Al1 B1 Ge1 O6 Sr1 [R-3, #148] by r2SCAN (remark: with a line 75% as strong at 680 cm⁻¹) -> strongest Raman line above 50 cm⁻¹ 436 cm⁻¹
C1 Cl12 Hf6 [R-3, #148] by r2SCAN (remark: with a line 69% as strong at 162 cm⁻¹) -> strongest Raman line above 50 cm⁻¹ 190 cm⁻¹
F6 Sn1 Ti1 [P1, #1] by r2SCAN -> strongest Raman line above 50 cm⁻¹ 624 cm⁻¹, scattering efficiency of the strongest Raman line above 50 cm⁻¹ 87.0 10⁻⁹ per cm and steradian, scattering efficiency of all the Raman lines above 50 cm⁻¹, longitudinal ones aside 637.8 10⁻⁹ per cm and steradian, share of the strongest Raman line in the spectrum's area 14 %, highest vibration at Γ, without the longitudinal shift 694 cm⁻¹
CO2-III by r2SCAN+D3 -> strongest Raman line above 50 cm⁻¹ 123 cm⁻¹, scattering efficiency of the strongest Raman line above 50 cm⁻¹ 120.3 10⁻⁹ per cm and steradian, scattering efficiency of all the Raman lines above 50 cm⁻¹, longitudinal ones aside 251.7 10⁻⁹ per cm and steradian, share of the strongest Raman line in the spectrum's area 48 %, highest vibration at Γ, without the longitudinal shift 2390 cm⁻¹; vs observed: CO2 (alpha-CO2 (cubic), Pa-3): highest zone-centre phonon 2344 cm⁻¹ (film, 65 K, infrared transmission spectroscopy)